[PBEsol] Mg4ZnO5 (C2/m), (100) surface, 12.9 Å film: computed bandgap = 0.25 eV
[PBE] cubic indium phosphide (#216), (110)-oriented surface, 16.9 Å film: average nearest-neighbour interatomic distance = 2.563 Å, slab thickness d between the centres of the outermost atoms = 15.21 Å, smallest interatomic separation = 2.540 Å
[PBEsol] cubic Cs6TeSF2 (#225): formation energy = -1.67 eV atom⁻¹
[PBE] AuBe5-type LuCu5, Pt_Cu center (6-fold site), 1 in 20: substitutional energy = -1.17 eV
[MACE-MPA-0 (machine-learned potential)] Ruddlesden–Popper Li2SrNb2O7 (#63), neutral H_i center, 24-atom cell, from the pure elements: energy of formation = 0.20 eV
[LDA] ThCr2Si2-type YIr2Si2, (100)-oriented surface, 6.0 Å film: average nearest-neighbour interatomic distance = 2.467 Å, slab thickness d between the centres of the outermost atoms = 4.282 Å, smallest interatomic separation = 2.321 Å
[PBE] monoclinic LiGaSeS (#8): excess enthalpy over a mechanical mixture of R3m LiGaS2 and R3m LiGaSe2 = 5.093 meV/atom
[PBE] orthorhombic RuIr (#59), (001)-oriented surface, 4.7 Å film: near-Fermi-level density of states (DOS, window half-width ≈ 0.2 eV) = 2.099 states/eV per atom
[HSE06@PBE] monoclinic tantalum pentoxide (#12), (001)-oriented surface, 6.9 Å film: computed E_g^dir = 4.590 eV; vs lab value: bulk Ta2O5 (Amm2): band gap = 4.0 eV (powder, diffuse reflectance)
[PBEsol] trigonal CaZn2Sb2 (#164): a-axis lattice constant = 4.418 Å, lattice parameter c = 7.341 Å; vs lab value: a = 4.434, c = 7.449 Å (trigonal CaAl2Si2 type, 173 K, single crystal x-ray diffraction)
[HSE06@PBE] AlGaS2Te (Imm2): computed maximum bandgap in the neighbourhood of the Fermi energy = 2.852 eV, computed energy gap between occupied and unoccupied states = 2.852 eV
[PBE] monoclinic tungsten diarsenide (#12), (100)-oriented surface, 4.0 Å film: work function φ = 4.50 eV